Computed values

According to DFT-LDA, Au3NbTe4 in P-43m has an electron effective mass m* of 1.08 m_0.
According to DFT (PBEsol), CaCo2As2 in P-3m1 (remark: without LO-TO splitting) has a top zone-centre optical mode of 290 cm^-1.
According to r2SCAN meta-GGA, SrMg2Pd in R3m has a ΔEf of -0.35 eV/atom.
According to r²SCAN+D4, Hg3ZnSe2Te2 in R3m has a calculated Eg of 0.00 eV.
At the r2SCAN meta-GGA level, ZrNi2Si2 in I4/mmm (on the lattice of TaNi2Si2) shows an average nearest-neighbor distance ⟨dNN⟩ of 2.335 Å and an average distance from the Zr site to its 16 nearest neighbors of 2.915 Å.
At the r2SCAN meta-GGA level, Mg2Zr3O8 in C2/m shows a lowest ω_opt(Γ) (< 0 if imaginary) of 95.76 cm^-1, a direction-averaged optical dielectric constant of 3.766 and a n_avg (long-wavelength limit, mean over directions) of 1.941.
At the HSE06 hybrid DFT level, YAuAl2 in Cmcm shows a DOS within ~0.2 eV of EF of 0.251 states/eV per atom.
At the r2SCAN meta-GGA level, Be2Cd2HgSe5 in R3m shows a lowest ω_opt(Γ) (< 0 if imaginary) of 14.20 cm^-1.
At the AM05 level, BaSc2S2Se2 in Cccm shows a directional harmonic mean hole mass ⟨1/mh*⟩⁻¹ of 1.522 m_0.
At the LAK level, YTl2BiSe4 in P2/m shows a volume per atom of 31.7 Å³/atom.
According to r2SCAN meta-GGA, post-perovskite CaPtO3 has a volume per atom of 11.4 Å³/atom. In experiments on it, the volume is 11.40 Å³/atom (diffraction).
At the r²SCAN+D3(BJ)-ATM level, K2PdH6 in Fm-3m (on the lattice of Rb2PdH6) (remark: without LO-TO splitting) shows a top zone-centre optical mode of 1954 cm^-1.
According to DFT (PBEsol), rock-salt magnesia (+1.2% biaxial strain in the (110) plane) has a volume per atom of 9.5 Å³/atom. Measurements on unstrained MgO (Fm-3m) find a volume of 9.34 Å³/atom (diffraction).
At the OFR2 level, YNi2Si2 in I4/mmm (+2% biaxial strain in the (110) plane) shows a volume per atom of 14.9 Å³/atom. Experiment gives unstrained YNi2Si2 (I4/mmm) a volume of 14.97 Å³/atom (diffraction).
At the PET-OMat-S (machine-learned potential) level, NbW2Pd3 in P4/mmm shows a ΔEf of -0.02 eV/atom.
At the DFT-LDA level, Au3AgZn4 in R-3m shows a DOS within ~0.2 eV of EF of 0.242 states/eV per atom.
According to PET-OMat-S (machine-learned potential), InPS4 in I-4 has a volume per atom of 26.3 Å³/atom. As measured, it has a volume of 23.87 Å³/atom (diffraction).
At the DFT (PBEsol) level, TiNb2Ru3 in P4/mmm shows an elastic modulus C33 of 324.1 GPa, an elastic modulus C44 of 81.23 GPa, a ν (Hill average) of 0.360, a longitudinal sound velocity vl (polycrystalline) of 5.948 km s⁻¹, a polycrystalline transverse sound velocity of 2.782 km s⁻¹ and a Debye temperature from elastic constants of 378.1 K.
According to r2SCAN meta-GGA, Ti2Sn in I4/mmm (remark: without LO-TO splitting) has a top zone-centre optical mode of 268 cm^-1.
At the DFT (PBEsol) level, CuGePS in R3m shows a DOS within ~0.2 eV of EF of 0.084 states/eV per atom.
According to r2SCAN meta-GGA, V2Al in I4/mmm has an elastic modulus C13 of 103.4 GPa, an elastic modulus C33 of 249.3 GPa, an elastic modulus C44 of 124.6 GPa, a ν (Hill average) of 0.248, a longitudinal sound velocity vl (polycrystalline) of 7.572 km s⁻¹ and a polycrystalline transverse sound velocity of 4.381 km s⁻¹.
At the DFT (PBEsol) level, zinc-blende gallium antimonide in F-43m shows an average κL at 300 K of 30.44 W/m·K and a κl,avg (300 K, no isotope scattering) of 31.25 W/m·K. In experiments on it, the thermal conductivity is 32 W/(m K).
According to DFT (PBEsol), LaNi2Ga in R-3m has a volume per atom of 17.7 Å³/atom.
At the r2SCAN meta-GGA level, Au4SnSiBi4 in Pm shows a volume per atom of 26.3 Å³/atom.